| Formula | Space group | Case | lab value | Functional | Remark | Result |
|---|---|---|---|---|---|---|
| Nb<sub>2</sub>W<sub>2</sub>SSe<sub>7</sub> | Pm | As substituting for Se (AsSe) (site 7 of 7), 1 out of 14 | - | PBE+D3(BJ) | - | density of states within about 0.4 eV of the Fermi level 0.432 states/eV per atom |
| MgAu<sub>2</sub>Al | P6<sub>3</sub>/mmc | Zn substituting for Al (ZnAl), 1 out of 8 | - | DFT (PBE) | - | density of states within about 0.4 eV of the Fermi level 0.232 states/eV per atom |
| Sn<sub>2</sub>GeSiO<sub>8</sub> | Cmm2 | neutral missing O atom (VO) (site 3 of 4), 24-atom cell, chemical potentials of the pure elements | - | SevenNet-l3i5 (machine-learned potential) | - | defect formation energy 4.01 eV |
| ordered Zr<sub>0.5</sub>Ti<sub>0.5</sub>O<sub>2</sub>(0 0 1) surface | P2/c | d<sub>slab</sub> = 7.7 Å | - | DFT (PBE) | - | electron affinity 3.75 eV |
| ordered Ge<sub>0.25</sub>Si<sub>0.75</sub>(0 1 0) surface | Pmn2<sub>1</sub> | 7.8 Å layer with hydrogen surface passivation | - | r2SCAN meta-GGA | - | ionization potential 4.90 eV |
| Sc2TaNbRu4Si4 | Pm | - | - | DFT (PBE) | - | volume 15.4 Å³ per atom |
| ordered Zr<sub>0.25</sub>Ti<sub>0.75</sub>Si | Pm | Nb substituting for Ti (NbTi) (site 2 of 3), 1 out of 12 | - | r2SCAN meta-GGA | - | density of states within about 0.4 eV of the Fermi level 0.363 states/eV per atom |
| MgO<sub>2</sub>(11-20) surface | R-3m | d<sub>slab</sub> = 7.9 Å | - | DFT (PBEsol) | - | ionization potential 4.51 eV |
| tetragonal rutile SnO<sub>2</sub> | - | - | band gap 3.5 eV (approximate) | HSE06@PBE | - | theoretical band gap 2.83 eV |
| ordered Sn<sub>0.25</sub>Si<sub>0.75</sub> | I-42d | - | - | r2SCAN meta-GGA | doubtful: it includes the strain energy of another functional's geometry | energy of mixing from Sn and Si in the I41/amd structure 111.4 meV/atom |
| rock-salt LiCl(0 0 1) surface | - | d<sub>slab</sub> = 7.6 Å | - | PET-MAD-S 1.6 (machine-learned potential) | - | surface energy 0.19 J/m² |
| CuGaW<sub>2</sub>O<sub>8</sub> | P2 | neutral missing O atom (VO) (site 2 of 4), calculated in a cell of 24 atoms | - | DFT (PBEsol) | - | mean outward shift of the defect site's first shell of neighbours -0.142 Å; largest shift of a host atom 0.671 Å |
| GeSSe | P3m1 | free-standing 2D crystal, 2L | - | HSE06 hybrid DFT | doubtful | ionization potential 6.33 eV |
| TaS2 | R-3m | sheet, 3 layers | TaS2 (P63/mmc): work function 5.6 eV | PBE+D3(BJ) | - | work function 5.09 eV |
| tetragonal BaF$_{4}$Sn | - | nanosheet, 2-layer | - | HSE06@PBE | - | theoretical band gap 4.39 eV |
| SnGe<sub>2</sub>SiO<sub>8</sub> | Pm | - | - | MACE-MPA-0 (machine-learned potential) | - | shear modulus (Hill average) 127.4 GPa; Young's modulus (Hill average) 318.4 GPa; highest zone-centre vibration of the computed cell 820.6 cm⁻¹; Poisson's ratio (Hill average) 0.250; longitudinal speed of sound in a polycrystal 8.097 km/s; transverse speed of sound in a polycrystal 4.675 km/s |
| Li<sub>21</sub>Al<sub>2</sub>Ga<sub>12</sub> | P1 | middle pair | - | DFT (PBE) | doubtful: it includes the strain energy of another functional's geometry | interaction energy of the pair (negative for attraction) -0.002 eV |
| In2GaSe2S | Cm | sheet, 1 layer | - | PBE+D3(BJ) | doubtful | ionization potential 5.91 eV |
| NiCu<sub>2</sub>Al(11-20) surface | R-3m | d<sub>slab</sub> = 7.8 Å | - | DFT (PBEsol) | - | work function 4.49 eV |
| ScAlO<sub>3</sub> | R-3 | - | ScAlO3 (perovskite, Pnma): shear modulus 140 GPa (isotropic aggregate) | rigid-ion Morse (force field) | - | shear modulus (Hill average) 104.1 GPa; Young's modulus (Hill average) 272.6 GPa; elastic constant C11 406.6 GPa; elastic constant C12 158.8 GPa; elastic constant C13 152.2 GPa; elastic constant C33 400.4 GPa |
| Ni<sub>2</sub>AsBi | P-6m2 | In substituting for Bi (InBi), 1 out of 8 | - | DFT (PBEsol) | - | lattice constant a 3.788 Å; lattice constant c 5.228 Å; mean distance from the doped site to its 6 nearest neighbours 2.584 Å; change in volume per atom -0.994 % |
| vacancy-ordered double perovskite Rb<sub>2</sub>WCl<sub>6</sub> | - | - | formation enthalpy -1.646 eV/atom (single crystal, 298 K) | r2SCAN meta-GGA | - | energy of formation -1.56 eV per atom |
| Ti<sub>3</sub>Co<sub>2</sub>PtGeSi<sub>2</sub> | Amm2 | - | - | r2SCAN meta-GGA | - | density of states within about 0.4 eV of the Fermi level 0.677 states/eV per atom |
| YTaC2 | R-3m | - | - | DFT-LDA | - | density of states within about 0.4 eV of the Fermi level 0.182 states/eV per atom |